Sn2PbSeTe2 (space group P3m1) by DFT-r2SCAN -> formation energy -0.4 eV per atom
PbGe2C (space group P3m1) by rev-vdW-DF2 -> density of states within about 0.2 eV of the Fermi level 0.458 states/eV per atom, mean Fermi velocity 5.540 10⁵ m/s
Cd4ZnSe4Te (space group R3m), +2% uniaxial deformation along [0001] by DFT-PBE -> volume 30 Å³ per atom
LiCaP (space group P-62m) by rSCAN -> calculated smallest direct gap 1.737 eV
CdPbAs2 (space group P-4m2) by DFT-PBEsol -> formation energy 0.1 eV per atom
AlCNi3 (space group Pm-3m), using the MgCNi3 cell parameters by DFT-PBEsol -> net magnetic moment 0.0 μB per atom
TaAsCl (space group R3m), at 2 GPa by PBE+D3(BJ) -> lattice constant a 3.062 Å, lattice constant c 41.22 Å, density 8.672 g/cm³, mean distance to the nearest neighbour 2.608 Å, shortest distance from Cl to its first shell of neighbours 2.520 Å, longest distance from Cl to its first shell of neighbours 2.520 Å
GeSi2N4 (space group Pm), biaxially strained by +0.8% in the (001) plane by GFN1-xTB (tight binding) -> mean electron effective mass 0.86 electron masses
Ge3N4 (space group I-43d) by PET-OMat-S+D3(BJ) (machine-learned potential) -> bulk modulus 187 GPa [experimental value: Ge3N4 (Fd-3m): bulk modulus = 322 GPa (laser ultrasonics)]
CSi3 (space group R-3m) by MACE-MPA-0 (machine-learned potential) -> bulk modulus 89 GPa
W2Se3Te, two-dimensional crystal by DFT (LDA) (remark: doubtful) -> electron affinity 3.4 eV
Rb3BrI2 (space group P4/mmm), using the Cs3BrI2 cell parameters by HSE06@PBE -> calculated band gap 4.1 eV
CaCNSb (space group R3m), at 1.5 GPa by DFT-r2SCAN -> calculated smallest direct gap 0.775 eV
TiSiC2 (space group P-4m2) by SevenNet-0 (machine-learned potential) -> elastic constant C44 75.46 GPa
WMoSe4 (space group P-6m2), biaxially strained by +0.8% in the (0001) plane by vdW-DF -> mean electron effective mass 0.57 electron masses
Mo2S3Se (space group P3m1), +1.5% uniaxial deformation along [1-100] by GW (G0W0@LDA) (remark: doubtful) -> calculated band gap 1.1 eV [experimental value: Mo2S3Se (alloy, P63/mmc): optical gap = 1.79 eV (1 layer, photoluminescence)]
W4S5Se3 (space group Pm) by DFT-PBE -> calculated smallest direct gap 1.135 eV
Li2PdCd (space group Fm-3m), using the Li2PdAg cell parameters by PET-MAD-S 1.6 (machine-learned potential) -> lowest optical phonon at the zone centre (negative if imaginary) 115.9 cm⁻¹
CuVO2F2 (space group P21/c) by PBE+U -> net magnetic moment 0.0 μB per atom
VMnB8 (space group P2/m) by PET-OMat-S (machine-learned potential) (remark: without LO-TO splitting) -> highest zone-center phonon frequency 901 cm⁻¹
Hf3ZrO8 (space group Pmm2), -1% uniaxial strain along [001] by DFT (LDA) (remark: doubtful) -> hole mass (harmonic mean over directions) 2.337 m_e
TaSiC2 (space group P3m1), biaxially strained by +3% in the (0001) plane by DFT-PBEsol -> volume 13 Å³ per atom
SnGe4Si (space group C2) by DFT (LDA) -> calculated smallest direct gap 0.391 eV
cubic SrTiO3 (space group Pm-3m), +2.4% biaxial strain in the (001) plane by DFT-HSE06 -> calculated smallest direct gap 3.446 eV [experimental value: unstrained SrTiO3 (cubic perovskite, Pm-3m): smallest direct gap = 3.75 eV]
gamma-MoC (space group P-6m2), -0.5% uniaxial deformation along [0001] by DFT-PBE -> lattice constant a 2.920 Å, lattice constant c 2.813 Å, density 8.631 g/cm³, mean distance to the nearest neighbour 2.196 Å, shortest distance from C to its first shell of neighbours 2.196 Å, longest distance from C to its first shell of neighbours 2.196 Å [experimental value: unstrained MoC (simple hexagonal, P-6m2): a = 2.9, c = 2.81 Å; unstrained MoC (γ, hexagonal, P-6m2): density = 8.65 g/cm³]
W3MoC4 (space group Amm2), +0.75% uniaxial deformation along [100] by DFT-PBE -> volume 11 Å³ per atom
Na3LiS4 (space group P-6m2), -1% uniaxial strain along [0001] by DFT-PBEsol -> energy relative to the unstrained cell 0.359 meV/atom, uniaxial stress, positive in tension -0.500 GPa
CsCl-type ScRu by MACE-MPA-0 (machine-learned potential) -> volume 17 Å³ per atom [experimental value: volume = 16.43 Å³/atom (diffraction)]
Cu2CrOF4 (space group Cmcm) by PBE+U -> largest spin moment on one atom 3.000 μB
InGaAlAs3 (space group Cm) by DFT-PBE -> mean electron effective mass 0.04 electron masses
InCrO3 (space group R3c), biaxially strained by -1% in the (10-10) plane by DFT-PBE -> net magnetic moment 0.6 μB per atom
MgZn3O4 (space group P3m1), biaxially strained by +1% in the (0001) plane by DFT-r2SCAN -> lattice constant a 3.284 Å, lattice constant c 10.25 Å, density 4.932 g/cm³, mean distance to the nearest neighbour 1.980 Å, shortest distance from Zn to its first shell of neighbours 1.982 Å, longest distance from Zn to its first shell of neighbours 1.996 Å